Computed values

Compound; Symmetry; Functional; Remark; Result; experiment
Ag4Au5Cu; P2/m; PET-OMat-S (machine-learned potential); -; "shear modulus (VRH average) 21.19 GPa; VRH Young's modulus 59.82 GPa; highest zone-center phonon frequency of the computed cell 179.9 cm-1; Poisson's ratio (Voigt–Reuss–Hill average) 0.411; longitudinal acoustic velocity (polycrystalline average) 3.145 km s⁻¹; speed of sound (shear waves, polycrystal) 1.221 km s⁻¹"; -
Zr2Ta4Mo2Si3Ge; C2; PET-OMAD-S (machine-learned potential); -; "shear modulus (VRH average) 90.07 GPa; VRH Young's modulus 230.8 GPa; highest zone-center phonon frequency of the computed cell 391.6 cm-1; E_mix (ref. ZrTa2MoSi2 and ZrTa2MoGe2, both Fmm2) 0.681 meV/atom; Poisson's ratio (Voigt–Reuss–Hill average) 0.281; longitudinal acoustic velocity (polycrystalline average) 5.267 km s⁻¹"; -
BaPd2Au4; I4/mmm; PET-MAD-S 1.6 (machine-learned potential); -; "shear modulus (VRH average) 25.43 GPa; VRH Young's modulus 70.35 GPa; elastic stiffness constant C11 129.2 GPa; elastic stiffness constant C12 103.8 GPa; elastic stiffness constant C13 68.33 GPa; elastic stiffness constant C33 163.9 GPa"; -
Cd2HgZnS4; I-42m; MACE-MPA-0 (machine-learned potential); -; "shear modulus (VRH average) 17.96 GPa; VRH Young's modulus 48.47 GPa; elastic stiffness constant C11 66.20 GPa; elastic stiffness constant C12 47.67 GPa; elastic stiffness constant C13 47.57 GPa; elastic stiffness constant C33 64.65 GPa"; -
RbLiSnBr6; P312; SevenNet-l3i5+D3(BJ) (machine-learned potential); -; "shear modulus (VRH average) 3.65 GPa; VRH Young's modulus 10.02 GPa; elastic stiffness constant C11 26.86 GPa; elastic stiffness constant C12 14.32 GPa; elastic stiffness constant C13 10.29 GPa; elastic stiffness constant C33 11.37 GPa"; -
Tl4NiPtBr8; I4/mmm; SevenNet-l3i5 (machine-learned potential); -; "shear modulus (VRH average) 5.80 GPa; VRH Young's modulus 15.07 GPa; highest zone-center phonon frequency of the computed cell 237.2 cm-1; E_mix (ref. Tl2PtBr4 and Tl2NiBr4, both P4/mmm) 0.112 meV/atom; Poisson's ratio (Voigt–Reuss–Hill average) 0.298; longitudinal acoustic velocity (polycrystalline average) 1.910 km s⁻¹"; -
ordered GeTe0.25Se0.75; Pm-3m; DFT-LDA; -; "shear modulus (VRH average) 49.75 GPa; VRH Young's modulus 120.1 GPa; highest zone-center phonon frequency of the computed cell 146.2 cm-1; Poisson's ratio (Voigt–Reuss–Hill average) 0.207; longitudinal acoustic velocity (polycrystalline average) 4.736 km s⁻¹; speed of sound (shear waves, polycrystal) 2.878 km s⁻¹"; -
CaLaCuTe3; P21/m; MACE-MPA-0 (machine-learned potential); -; "shear modulus (VRH average) 12.34 GPa; VRH Young's modulus 32.65 GPa; Poisson's ratio (Voigt–Reuss–Hill average) 0.323; longitudinal acoustic velocity (polycrystalline average) 2.954 km s⁻¹; speed of sound (shear waves, polycrystal) 1.510 km s⁻¹; Debye temperature Θ_D from the average sound velocity 158.7 K"; -
SrIn2SnO6; R-3; GGA-PBEsol; -; "shear modulus (VRH average) 48.46 GPa; VRH Young's modulus 123.8 GPa; elastic stiffness constant C11 226.3 GPa; elastic stiffness constant C12 85.05 GPa; elastic stiffness constant C13 39.76 GPa"; -
NiAgZn4; C2/m; PET-OMat-S (machine-learned potential); -; "shear modulus (VRH average) 24.49 GPa; VRH Young's modulus 67.79 GPa; Poisson's ratio (Voigt–Reuss–Hill average) 0.384; longitudinal acoustic velocity (polycrystalline average) 3.962 km s⁻¹; speed of sound (shear waves, polycrystal) 1.720 km s⁻¹; Debye temperature Θ_D from the average sound velocity 238.2 K"; -
magnesium bismuthide; R-3c; PET-MAD-S 1.6 (machine-learned potential); -; "shear modulus (VRH average) 16.54 GPa; VRH Young's modulus 42.37 GPa; elastic stiffness constant C11 77.36 GPa; elastic stiffness constant C12 33.21 GPa; elastic stiffness constant C13 14.60 GPa; elastic stiffness constant C33 37.61 GPa"; Mg3Bi2 (P-3m1): shear modulus 13.4 GPa (resonant ultrasound spectroscopy), Young's modulus 36 GPa (by resonant ultrasound spectroscopy)
Mn2Ag2AlS6; C2/m; MACE-MPA-0 (machine-learned potential); -; "shear modulus (VRH average) 16.52 GPa; VRH Young's modulus 44.18 GPa; Poisson's ratio (Voigt–Reuss–Hill average) 0.338; longitudinal acoustic velocity (polycrystalline average) 4.148 km s⁻¹; speed of sound (shear waves, polycrystal) 2.055 km s⁻¹; Debye temperature Θ_D from the average sound velocity 248.8 K"; -
ordered Ba0.5Ca0.5As; P-6m2; MACE-MPA-0 (machine-learned potential); -; "shear modulus (VRH average) 20.74 GPa; VRH Young's modulus 52.08 GPa; elastic stiffness constant C11 62.69 GPa; elastic stiffness constant C12 30.40 GPa; elastic stiffness constant C13 14.91 GPa; elastic stiffness constant C33 73.70 GPa"; -
AgCuF6; R-3; SevenNet-0 (machine-learned potential); -; "shear modulus (VRH average) 13.22 GPa; VRH Young's modulus 32.46 GPa; elastic stiffness constant C11 30.97 GPa; elastic stiffness constant C12 5.62 GPa; elastic stiffness constant C13 17.46 GPa; elastic stiffness constant C33 50.10 GPa"; -
Al2SnBr6; R3; PET-OMAD-S+D3(BJ) (machine-learned potential); -; "shear modulus (VRH average) 4.04 GPa; VRH Young's modulus 10.99 GPa; elastic stiffness constant C11 27.57 GPa; elastic stiffness constant C12 8.02 GPa; elastic stiffness constant C13 5.66 GPa; elastic stiffness constant C33 24.50 GPa"; -
LiScPdSn; F-43m; PET-OMAD-S (machine-learned potential); -; "shear modulus (VRH average) 44.36 GPa; VRH Young's modulus 114.9 GPa; elastic stiffness constant C11 120.5 GPa; elastic stiffness constant C12 79.64 GPa; elastic stiffness constant C44 73.98 GPa; Poisson's ratio (Voigt–Reuss–Hill average) 0.295"; -
Mn2Pt6Ni; Fmmm; MACE-MPA-0 (machine-learned potential); not the ground state; "shear modulus (VRH average) 75.62 GPa; VRH Young's modulus 203.1 GPa; Poisson's ratio (Voigt–Reuss–Hill average) 0.343; longitudinal acoustic velocity (polycrystalline average) 4.355 km s⁻¹; speed of sound (shear waves, polycrystal) 2.130 km s⁻¹; Debye temperature Θ_D from the average sound velocity 290.0 K"; -
Fe2CoPt3; P4/mmm; EAM (force field); -; "shear modulus (VRH average) 60.45 GPa; VRH Young's modulus 166.1 GPa; elastic stiffness constant C11 327.9 GPa; elastic stiffness constant C12 150.3 GPa; elastic stiffness constant C13 199.4 GPa; elastic stiffness constant C33 237.9 GPa"; -
YScN2; Pmmm; SevenNet-l3i5 (machine-learned potential); -; "shear modulus (VRH average) 117.0 GPa; VRH Young's modulus 285.6 GPa; Poisson's ratio (Voigt–Reuss–Hill average) 0.221; longitudinal acoustic velocity (polycrystalline average) 8.015 km s⁻¹; speed of sound (shear waves, polycrystal) 4.798 km s⁻¹; Debye temperature Θ_D from the average sound velocity 668.4 K"; -
NaLi2Ba3SbBi2; Amm2; MACE-MPA-0 (machine-learned potential); -; "shear modulus (VRH average) 15.00 GPa; VRH Young's modulus 37.08 GPa; highest zone-center phonon frequency of the computed cell 237.1 cm-1; E_mix (ref. Na3Ba3SbBi2 and Li3Ba3SbBi2, both P-62m) -1.663 meV/atom; Poisson's ratio (Voigt–Reuss–Hill average) 0.236; longitudinal acoustic velocity (polycrystalline average) 2.873 km s⁻¹"; -
CoPd4Ni4; I4/mmm; PET-OMat-S (machine-learned potential); -; "shear modulus (VRH average) 66.98 GPa; VRH Young's modulus 177.9 GPa; elastic stiffness constant C11 268.0 GPa; elastic stiffness constant C12 99.23 GPa; elastic stiffness constant C13 148.8 GPa; elastic stiffness constant C33 222.1 GPa"; -
ordered CuTe0.5Se1.5; Cc; PET-OMat-S (machine-learned potential); -; "shear modulus (VRH average) 16.13 GPa; VRH Young's modulus 42.12 GPa; Poisson's ratio (Voigt–Reuss–Hill average) 0.305; longitudinal acoustic velocity (polycrystalline average) 3.166 km s⁻¹; speed of sound (shear waves, polycrystal) 1.676 km s⁻¹; Debye temperature Θ_D from the average sound velocity 194.2 K"; -
Ga3BNP3; Cm; GGA-PBEsol; -; "shear modulus (VRH average) 74.31 GPa; VRH Young's modulus 184.3 GPa; Poisson's ratio (Voigt–Reuss–Hill average) 0.240; empirically estimated Vickers hardness 11.22 GPa; longitudinal acoustic velocity (polycrystalline average) 6.998 km s⁻¹; speed of sound (shear waves, polycrystal) 4.093 km s⁻¹"; -
Co8Si; I4/mmm; SevenNet-0 (machine-learned potential); -; "shear modulus (VRH average) 66.28 GPa; VRH Young's modulus 180.0 GPa; elastic stiffness constant C11 321.2 GPa; elastic stiffness constant C12 127.7 GPa; elastic stiffness constant C13 188.9 GPa; elastic stiffness constant C33 250.1 GPa"; -